formula	space group	system	measured	theory	remark	result
orthorhombic germanium monosulfide	-	under +3% shear between [010] and [100]	-	rVV10	-	strain energy 0.978 meV/atom; τ_shear 0.477 GPa
HfTiPd2W2	#44	+2.25% uniaxial strain parallel to [010]	-	HSE06	-	frequency of the lowest Γ-point optical mode (negative values denote imaginary frequencies) -37.25 1/cm
Sc6AsPS4	#12	-	-	PBEsol	-	formation energy per atom -1.86 eV/atom
cubic SrF2	Fm-3m	-	-	DD-PBE0	-	calculated band gap 12.23 eV
BeZn2CdTe4	#111	-	-	PBEsol	-	elastic stiffness constant C13 39.41 GPa; elastic stiffness constant C33 69.06 GPa; elastic stiffness constant C44 30.08 GPa; isotropic Poisson ratio (VRH) 0.300; longitudinal wave speed cL in a polycrystal 3.761 km/s; transverse elastic wave velocity in the polycrystal 2.011 km/s
CaOs2Al3	#123	-	-	HISS	without LO-TO splitting	highest-frequency Γ mode without LO–TO splitting 438 1/cm
In2Ga2AlAs2Sb3	Cm	-	-	PBEsol+D3(BJ)	-	calculated band gap 0.00 eV
ordered Sc0.5Al0.5N	#156	-2.25% uniaxial strain parallel to [11-20]	-	evGW@r2SCAN	-	calculated min. direct gap 5.060 eV
ordered Cd0.25Zn0.75O	#160	-	Cd0.25Zn0.75O (alloy, P63mc): band gap = 2.46 eV (film, near-band-edge luminescence)	LDA	doubtful: the gap is so narrow that the bands may be crossed or inverted	calculated min. direct gap 0.113 eV
Ba2SiSe5	Cm	-	-	HISS	-	effective mass of electrons 0.91 m₀
K2MnCl5Br	I4mm	-	-	MACE-MPA-0 (machine-learned potential)	-	formation energy per atom -1.51 eV/atom
ScPO4	P21/c	-	-	mTASK	-	directional harmonic mean hole mass ⟨1/mh*⟩⁻¹ 1.150 m₀
Ca2InGaP2	#99	P = 3 GPa	-	HISS	-	calculated band gap 0.00 eV
WO3	P-421m	-2.25% biaxial strain in the (100) plane	unstrained WO3 (P21/c): smallest direct gap = 3.5 eV (direct optical gap, photoelectrochemical)	HSE06	-	calculated min. direct gap 2.878 eV; strain energy 3.330 meV/atom
La3AlC	Pm-3m	-	-	r2SCAN	-	density 5.332 g cm⁻³; mean NN distance 2.824 Å; length of lattice vector a 5.216 Å; mean distance d_avg of the 2 nearest atoms from the La site 2.608 Å
Tl2SnPbBr6	#146	-	-	PBEsol	-	θD from elastic constants 89.36 K